1. PbTiO3 (Amm2), keeping the PbZrO3 lattice: DFT-LDA electron band mass 1.29 m0
2. KScZr2O6 (Amm2): DFT (PBEsol) electron band mass 1.48 m0
3. GaB2Al3P6 (P31m): DFT-LDA electron band mass 0.36 m0
4. NaInO2 (R-3m): revPBE+D3 electron band mass 0.28 m0
5. 3R-MoSe2 (R3m), +1.5% biaxial strain in the (0001) plane: PBE+D3(BJ) electron band mass 0.63 m0 [measured: MoSe2 (1H monolayer, P63/mmc): electron mass = 0.8 m_e (monolayer, temperature dependence of Shubnikov-de Haas oscillation amplitude)]
6. Au3PS3 (R3c): DFT (PBEsol) (remark: doubtful) electron band mass 0.33 m0
7. Ba2ZrTiO6 (P4/mmm), external pressure of 8 GPa: DFT (PBEsol) (remark: doubtful) electron band mass 0.64 m0
8. Sr2HfTiO6 (Fm-3m), +2.4% biaxial strain in (001), no Poisson relaxation: DFT (PBE) electron band mass 0.71 m0
9. MgZnSi2O6 (C2/c), +2.25% shear, axes [100] and [010]: DFT (PBEsol) electron band mass 0.45 m0
10. Al6PN5 (P31m): DFT (PBEsol) electron band mass 0.29 m0
11. ZrSiC2 (P3m1), -0.8% biaxial strain in the (0001) plane: r2SCAN meta-GGA electron band mass 0.73 m0
12. Ba3SrTa2O9 (P-3m1), +2% (11-20) biaxial strain: DFT-LDA electron band mass 0.66 m0
13. AgH2AlCO5 (Imma): DFT-LDA electron band mass 0.56 m0
14. Mg2Ge2N3Cl3 (R3): PBEsol+D3 electron band mass 0.37 m0
15. Ag2PbO2 (C2/c): DFT (PBE) electron band mass 0.58 m0
16. Sc2Zr2O7 (Fd-3m): DFT (PBEsol) electron band mass 0.66 m0
17. ScCu2InO4 (C2/m), +3% (010) biaxial strain: PBEsol+U electron band mass 0.45 m0
18. GeSi2O6 (C2): DFT (PBEsol) electron band mass 0.52 m0
19. In3GaSe4 (P3m1), uniaxial [0001] strain of +1%: PBE+D3(BJ) electron band mass 0.08 m0
20. BiSeS (C2/m): vdW-DF-C09 electron band mass 0.24 m0
21. Sr2BiTaO6 (Pmm2), external pressure of 8 GPa: vdW-DF2 (remark: doubtful: it relaxed to a cell whose proportions differ from the given one's by over 8%) electron band mass 1.31 m0
22. Ge2Y2Te5 (P-3m1): DFT (PBEsol) electron band mass 0.17 m0
23. InGa5P3As3 (Cm), -2.25% biaxial strain in (001), no Poisson relaxation: DFT-LDA electron band mass 0.12 m0
24. RuO4 (C2/c), external pressure of 4 GPa: r2SCAN+D3(BJ) electron band mass 2.87 m0